r²SCAN run on rhombohedral Li7NbO6 (lithium niobium oxide) (R3, no. 146) finished: ΔE_rxn for sulfiding with H2S = -0.78 eV per H₂S
LDA run on monoclinic NaHgGe (sodium mercury germanide) (P2_1/c, no. 14), (1 0 -1) surface finished: work function = 3.86 eV
r2SCAN+rVV10 run on monoclinic BiCoSb14Te24 (Cm, no. 8) (remark: the magnetic order is undecided) finished: highest magnetic moment on any atom = 2.34 Bohr magnetons, saturation magnetization = 0.03 T, absolute value of the spin polarization at EF = 6 %, energy of the lowest non-ferromagnetic order relative to the ferromagnetic state = -5 meV per magnetic atom
r2SCAN+rVV10 run on ZnGa2GeN4 (Pmn21), (100) surface finished: surface energy = 2.16 J/m2
r²SCAN run on orthorhombic CaB4 (calcium boride) (Pnma, no. 62) finished: bulk modulus K = 153 GPa
r²SCAN run on orthorhombic BaZn2Si2O7 (Cmcm, no. 63) finished: atomic volume = 14.0 Å³ per atom [measured: BaZn2Si2O7 (Cmc21): volume = 13.93 Å³/atom (diffraction)]
r2SCAN+rVV10 run on La2SbN (P4/nmm) finished: E_f = -1.61 eV atom⁻¹
r²SCAN run on Sr2Ta2O7 (Cmcm) finished: calculated band gap = 3.48 eV [measured: band gap = 4.6 eV (powder)]
r²SCAN run on triclinic Fe13Ge2 (iron germanide) (P-1, no. 2), (1 0 0) surface finished: surface energy = 2.11 J/m2
r²SCAN run on orthorhombic perovskite BaCeO3 (Pnma, no. 62) finished: ρ_calc = 6.30 g/cm3, formation energy with respect to competing phases = -39 meV/atom, E_coh per atom = 6.33 eV atom⁻¹ [measured: density = 6.355 g/cm³ (perovskite type, X-ray cell volume)]
r²SCAN run on orthorhombic Y5HfRh6 intermetallic (Immm, no. 71) finished: atomic volume = 19.5 Å³ per atom
r²SCAN run on hexagonal CuAuAl2O4 (copper gold aluminum oxide) (P-6m2, no. 187), (20-21) surface (remark: may be polar) finished: surface energy = 1.29 J/m2
r2SCAN+U run on tetragonal ordered Sr0.0625Ca0.9375CuO2 (I4/mmm, no. 139) finished: atomic volume = 11.8 Å³ per atom
r²SCAN run on BaPt (P63/mmc), (21-30) surface finished: work function = 2.24 eV
r²SCAN run on monoclinic SrCoRuO5 (strontium cobalt ruthenium oxide) (P2_1/c, no. 14) finished: ρ_calc = 5.58 g/cm3, formation energy with respect to competing phases = 60 meV/atom, E_coh per atom = 5.10 eV atom⁻¹
r²SCAN run on tetragonal Nd2Mn3CuGe4 (neodymium manganese copper germanide) (P-4m2, no. 115), (0 0 1) surface finished: DFT-r2SCAN adsorption energy of atomic oxygen = -1.27 eV, DFT-r2SCAN adsorption energy of atomic nitrogen = -0.36 eV, r2SCAN adsorption energy of N relative to that of O = 0.912 eV
HSE06 run on trigonal Sr3Al3Ge2SbO14 (P321, no. 150) finished: calculated band gap = 5.47 eV
r²SCAN run on orthorhombic SrSn2O3 (strontium tin oxide) (Pcca, no. 54) finished: magnetic moment per atom = 0.00 μB per atom
r²SCAN run on monoclinic Nb18ZnSi6C5 (C2/m, no. 12), non-spin-polarized finished: ρ_calc = 7.33 g/cm3, E_coh per atom = 6.69 eV atom⁻¹, N(EF) = 0.39 per eV per atom
r2SCAN+rVV10 run on (3 1 -1)-oriented monoclinic Bi3Te2S2 surface (C2/m, no. 12) (remark: perhaps lowered by a distortion) finished: surface energy = 0.21 J/m2
r2SCAN+rVV10 run on (0 1 2)-oriented orthorhombic ordered Ga0.5Al0.5As0.5P0.5 surface (I2_12_12_1, no. 24) finished: surface energy = 1.01 J/m2
GW (G₀W₀@r2SCAN) run on GaGeO3 (P-31m), start: r²SCAN finished: calculated band gap = 4.67 eV
r²SCAN run on orthorhombic Nb3B4 (niobium boride) (Immm, no. 71), dilute Mo solute finished: solution enthalpy ΔH_sol of molybdenum = -0.43 eV, heat of solution of molybdenum at its solubility limit = 0.05 eV, relaxation volume of the Mo solute = -2.3 Å³
r²SCAN run on monoclinic GaAl2Te3 (gallium aluminum telluride) (C2/m, no. 12) finished: ρ_calc = 4.27 g/cm3, formation energy with respect to competing phases = -1 meV/atom, E_coh per atom = 3.28 eV atom⁻¹